Calculations on Sc5Sn3 (space group P63/mcm) with LDA yield a net spin moment of 0.00 μB per atom.
With revTPSS, we obtain for alpha-tristrontium phosphate an atomic volume of 12.8 Å^3/atom. Experiment gives it a volume of 12.76 Å³/atom (300 K, diffraction).
Calculations on HgCr2Se4 (space group Fd-3m) with SCAN yield a local spin moment on Cr of 2.86 Bohr magnetons. In experiments on it, the ordered moment is 3 μB (for Cr, 2 K, saturation magnetization per Cr ion).
Calculations on Magnéli phase V5O9 (geometry optimized at the r²SCAN+U level) with PBEsol with its own U and V yield a local spin moment on V of 1.51 Bohr magnetons.
With PBE, we obtain for monoclinic In2BaO4 (space group P21/c) a calculated band gap of 1.27 eV. Experiment gives it a band gap of 2.8 eV (monoclinic, powder, diffuse reflectance).
Calculations on orthorhombic ZnTmCsTe3 (space group Cmcm) with MS2 (remark: 4f levels left out) yield a calculated direct gap Eg^dir of 1.47 eV.
Calculations on hexagonal lanthanum(III) oxide (space group P-3m1) with rVV10, Reuss's bound, as under hydrostatic pressure yield a compression modulus of 111 GPa. As measured, La2O3 (P-3m1) has a bulk modulus of 113 GPa (A-type hexagonal).
With PET-MAD (a learned potential that was trained on r2SCAN), at its own relaxed structure and not DFT's, we obtain for aluminium arsenide an atomic volume of 22.9 Å^3/atom. Experiment gives AlAs (F-43m) a volume of 22.67 Å³/atom (diffraction).
With revPBE, we obtain for corundum-type Ta2Mg4O9 (remark: of the electrons alone, at long wavelengths) an optical index n of 1.95 and a birefringence magnitude of 0.0170.
With r2SCAN, we obtain for double perovskite Cs2NaFeCl6 (space group Fm-3m) (remark: with HSE06's ε∞) a highest zone-centre mode frequency (LO/TO splitting included) of 293 1/cm.
With AM05, we obtain for rock-salt NaBr (space group Fm-3m) a G_iso of 11.0 GPa, an isotropic modulus of elasticity E of 27.6 GPa, a polycrystalline Poisson's ratio ν of 0.250, an elastic stiffness c11 of 37.2 GPa, an elastic stiffness c12 of 9.0 GPa and an elastic stiffness c13 of 9.0 GPa. Measurements on it find a shear modulus of 11.6 GPa, a Young's modulus of 29.26 GPa (NaCl structure, polycrystal, 298 K, Voigt-Reuss-Hill average of single-crystal constants, from single-crystal elastic constants), a Poisson's ratio of 0.264 (rock salt, 295 K, Hill average of single-crystal elastic constants, ultrasonic pulse), a C11 of 38.7 GPa (rock-salt, single crystal, 293 K) and a C12 of 10.01 GPa (300 K).
Calculations on BaLa2In2S7 (space group Pbam) with rev-vdW-DF2 yield an E_f of -1.66 eV/atom.
With vdW-DF2, we obtain for Cr5B3 (space group I4/mcm) a net spin moment of 0.00 μB per atom.
With RPBE, we obtain for RbSn2Br5 (space group I4/mcm) an E_f of -1.04 eV/atom.
Calculations on hexagonal perovskite Nb4Ba5O15 (based on the r2SCAN crystal structure) with G0W0@PBE yield a calculated direct gap Eg^dir of 4.43 eV. In the lab, it shows a smallest direct gap of 3.9 eV (powder, diffuse reflectance).
Calculations on hexagonal Co3Nb (space group P63mc) with revPBE yield a cell parameter a of 4.738 Å and a c of 15.573 Å.
With r2SCAN0, we obtain for defect chalcopyrite mercury gallium sulfide a cell parameter a of 5.567 Å and a c of 10.224 Å. In the lab, it shows a = 5.52 Å (chalcopyrite type, XRD).
Calculations on aluminium antimonide with PBE0 yield a calculated band gap of 2.40 eV. Experiment gives it a band gap of 1.6 eV (sphalerite, 298 K).
Calculations on orthorhombic zinc monoarsenide with HSE06 yield an atomic volume of 19.6 Å^3/atom. Experimentally, it has a volume of 19.46 Å³/atom (100 K, diffraction).
Calculations on eta-Ni3Ti (space group P63/mmc) with AM05 yield an E_f of -0.51 eV/atom. Measurements on it find a formation enthalpy of -140 kJ/mol (D024).
Calculations on α-cobalt diiodide (space group P-3m1) with PBE yield an atomic volume of 32.1 Å^3/atom.
Calculations on rock-salt lithium bromide (space group Fm-3m) with RPBE yield a G_iso of 13.0 GPa, an isotropic modulus of elasticity E of 32.6 GPa, a polycrystalline Poisson's ratio ν of 0.253, an elastic stiffness c11 of 32.7 GPa, an elastic stiffness c12 of 16.7 GPa and an elastic stiffness c13 of 16.7 GPa. In the lab, LiBr (Fm-3m) shows a shear modulus of 15.06 GPa (rock salt, 295 K, Hill average of single-crystal elastic constants, ultrasonic pulse), a Young's modulus of 37.67 GPa (NaCl structure, polycrystal, 298 K, Voigt-Reuss-Hill average of single-crystal constants, from single-crystal elastic constants), a Poisson's ratio of 0.259 (rock salt, 300 K, Hill average of single-crystal elastic constants, ultrasonic pulse), a C11 of 39.4 GPa (300 K) and a C12 of 18.8 GPa (rock salt, single crystal).
Calculations on Ag7PbP3S12 (space group P21/c) with r2SCAN+rVV10, corrected for spin-orbit coupling yield a calculated band gap of 1.68 eV. When Ag7PbP3S12 (monoclinic) is measured, the band gap is 2.09 eV.
Calculations on orthorhombic CuTm2BaO5 (space group Pnma) with r2SCANh yield an E_f of -3.09 eV/atom.